Computed values

Within GW (G0W0 from PBE), cubic zirconium oxide is found to have a calculated Eg of 4.77 eV. As measured, ZrO2 (Fm-3m) has a band gap of 5.8 eV (cubic fluorite, indirect).
Sn₂PbSi in R3m was studied in PBE (remark: doubtful: it includes the strain energy of another functional's geometry), where its ΔEf equals 0.23 eV/atom.
Within WC, TaWCo₆ in P6̄m2 (remark: doubtful: it includes the strain energy of another functional's geometry) is found to have a ΔEf of -0.20 eV/atom.
Pb₃Sc₂O₅F₂ in I4/mmm was studied in SevenNet-l3i5 (machine-learned potential), where its ΔEf equals -2.40 eV/atom.
Within PBE, FePd₆Ag in P4/mmm is found to have a mass per unit volume of 10.87 g/cm3, an avg. NN distance rNN of 2.740 Å, a cell parameter a of 3.957 Å, a unit-cell edge length c of 7.829 Å and an Ag-site bond length averaged over the 12 nearest neighbours of 2.830 Å.
Within PBEsol, L12 LuAl₃ (fixed LuGa₃ cell) is found to have a density of states N(E) averaged over approximately EF ± 0.2 eV of 0.321 states/eV per atom, a shear modulus (VRH average) of 71.55 GPa, a Hill-averaged Young's modulus of 169.1 GPa, an elastic stiffness constant C11 of 178.8 GPa, an elastic stiffness constant C12 of 43.34 GPa and an elastic stiffness constant C44 of 74.21 GPa.
Within PBEsol, simple cubic elemental antimony (remark: doubtful) is found to have a density of states N(E) averaged over approximately EF ± 0.2 eV of 0.469 states/eV per atom and a Fermi velocity averaged over the Fermi surface of 16.36 10⁵ m/s.
Ba₄PtO₆ in R3̄c was studied in PBEsol, where its cell volume per atom equals 17.3 A^3/atom. Experiment gives Ba4PtO6 (R-3c) a volume of 17.26 Å³/atom (diffraction).
Nb2WMoSe8 in Imm2 (+3% biaxial strain in the (010) plane, other dimensions held) was studied in LDA (remark: doubtful), where its density of states N(E) averaged over approximately EF ± 0.4 eV equals 0.403 states/eV per atom.
Within PBE, RuSi2 in Fm-3m (on the lattice of CoSi2) is found to have a min. optical phonon freq. at Γ (imag. as negative) of 378.0 cm-1.
Within PBEsol, Ti₇NiSi₈ in Cm (+0.8% biaxial strain parallel to (100)) is found to have a calculated Eg of 0.00 eV.
Within LDA, Sr₂CrMoO₆ in Fm3̄m is found to have a magnetic moment of 0.20 Bohr magnetons per atom.
PtNi₇Si₈ in Cm (P = 5 GPa) was studied in GFN1-xTB (tight binding) (remark: doubtful: it relaxed to a cell whose proportions differ from the given one's by over 8%), where its cell volume per atom equals 13.6 A^3/atom.
Within SevenNet-0 (machine-learned potential), Mg₃ZnO₄ in Pm3̄m (remark: without LO-TO splitting) is found to have a maximum zone-center phonon frequency (no LO-TO splitting) of 467 cm-1.
KScHf₂O₆ in Amm2 was studied in r2SCAN, where its mass per unit volume equals 6.474 g/cm3, its avg. NN distance rNN equals 2.084 Å, its cell parameter a equals 8.162 Å, its length of lattice vector b equals 5.675 Å, its unit-cell edge length c equals 5.949 Å and its Hf-site bond length averaged over the 6 nearest neighbours equals 2.078 Å.
Within SCAN, Ge₃SiO₈ in Cmmm is found to have a calculated Eg of 2.85 eV.
Within PBE, WMoN₂ in P3̄m1 (+1.6% biaxial strain parallel to (101̄0)) is found to have a unit-cell edge length c of 5.844 Å, a mass per unit volume of 12.31 g/cm3, an avg. NN distance rNN of 2.200 Å, a shortest Mo–neighbor distance in the first coordination shell of 2.207 Å, a longest center-to-vertex distance in the Mo coordination polyhedron of 2.216 Å and an εzz (z normal to the (101̄0) plane) of -1.058 %.
Within PBE+D3(BJ), WZrS₄ in P6̄m2 (-1.5% biaxial strain parallel to (0001)) is found to have an εzz (z normal to the (0001) plane) of 0.419 %.
Nb2MnNi6As4 in Pmn21 was studied in PBE, where its cell volume per atom equals 13.7 A^3/atom.
Within rev-vdW-DF2, WMo₃Se₂Te₆ in P3m1 is found to have a cell parameter a of 3.476 Å, a unit-cell edge length c of 27.60 Å, a mass per unit volume of 8.021 g/cm3, an avg. NN distance rNN of 2.673 Å, a shortest Te–neighbor distance in the first coordination shell of 2.720 Å and a longest center-to-vertex distance in the Te coordination polyhedron of 2.731 Å.
Within PW91, IrCo₃ in R3̄m is found to have a density of states N(E) averaged over approximately EF ± 0.2 eV of 1.344 states/eV per atom, a Fermi velocity averaged over the Fermi surface of 2.771 10⁵ m/s, a spin polarization near the Fermi level of -35.23 % and a largest atomic spin magnetic moment of 1.785 μ_B.
8H-zinc(II) sulfide in P6₃mc (P = 6 GPa) was studied in PBEsol, where its orientationally averaged effective hole mass (harmonic average) equals 0.402 m₀. In experiments on ZnS (wurtzite, P63mc) at ambient pressure, the hole mass is 0.6 m_e.
Within r2SCAN, Ta₂Nb₃C₅ in Immm is found to have a longest center-to-vertex distance in the Ta coordination polyhedron of 2.240 Å.
quartz-type BPO4 in P3121 (+3% biaxial strain in the (0001) plane) was studied in PBEsol, where its εzz (z normal to the (0001) plane) equals -1.154 %.
Within MACE-MPA-0 (machine-learned potential), Ni4NbZrSi4 in Cmmm is found to have a min. optical phonon freq. at Γ (imag. as negative) of 85.65 cm-1.
Within PBE+D3(BJ), ScSb3Se4Te2 in R3m (+2% uniaxial strain along [0001]) is found to have a cell volume per atom of 27.4 A^3/atom.
Ba4HfZrTi2O12 in I4/mmm (+0.5% biaxial strain in the (001) plane) was studied in PET-OMat-S (machine-learned potential), where its strain energy equals 0.705 meV/atom and its average in-plane stress (σxx + σyy)/2 (tensile > 0) equals 1.578 GPa.
Within LDA, SrPb in Cmcm is found to have a density of states N(E) averaged over approximately EF ± 0.2 eV of 0.440 states/eV per atom and a Fermi velocity averaged over the Fermi surface of 4.492 10⁵ m/s.
dhcp Co in P63/mmc was studied in PW91, where its density of states N(E) averaged over approximately EF ± 0.2 eV equals 0.883 states/eV per atom, its Fermi velocity averaged over the Fermi surface equals 3.289 10⁵ m/s, its spin polarization near the Fermi level equals -64.65 % and its largest atomic spin magnetic moment equals 1.673 μ_B. Experiment gives Co (phase not stated) an ordered moment of 1.71 μB (for Co, net of 3d and 4s parts, neutron diffraction).
Within PBE, Mn₄AuZn₃ in P4/mmm (uniaxial [100] strain of +1%, laterally clamped) is found to have a density of states N(E) averaged over approximately EF ± 0.2 eV of 0.618 states/eV per atom, a spin polarization near the Fermi level of -35.15 %, a largest atomic spin magnetic moment of 3.651 μ_B, a strain energy of 0.157 meV/atom and a uniaxial stress (+ tensile, − compressive) of 1.057 GPa.
Within PBE, rutile germanium oxide in P4₂/mnm ((100) in-plane biaxial strain of +2%, no out-of-plane cell relaxation) (remark: doubtful) is found to have a mean electronic dielectric constant ε∞ of 5.016 and a directionally averaged long-wavelength refractive index of 2.240. Experimentally, unstrained GeO2 (P42/mnm) has an electronic permittivity of 4.1 (in the basal plane). Experimentally, unstrained GeO2 (crystalline, 6-coordinated Ge, P42/mnm) has a refractive index of 2.016 (at 589 nm, mean over crystal directions if anisotropic).
Within MS2, zinc-blende SiSn (remark: without LO-TO splitting) is found to have a maximum zone-center phonon frequency (no LO-TO splitting) of 359 cm-1.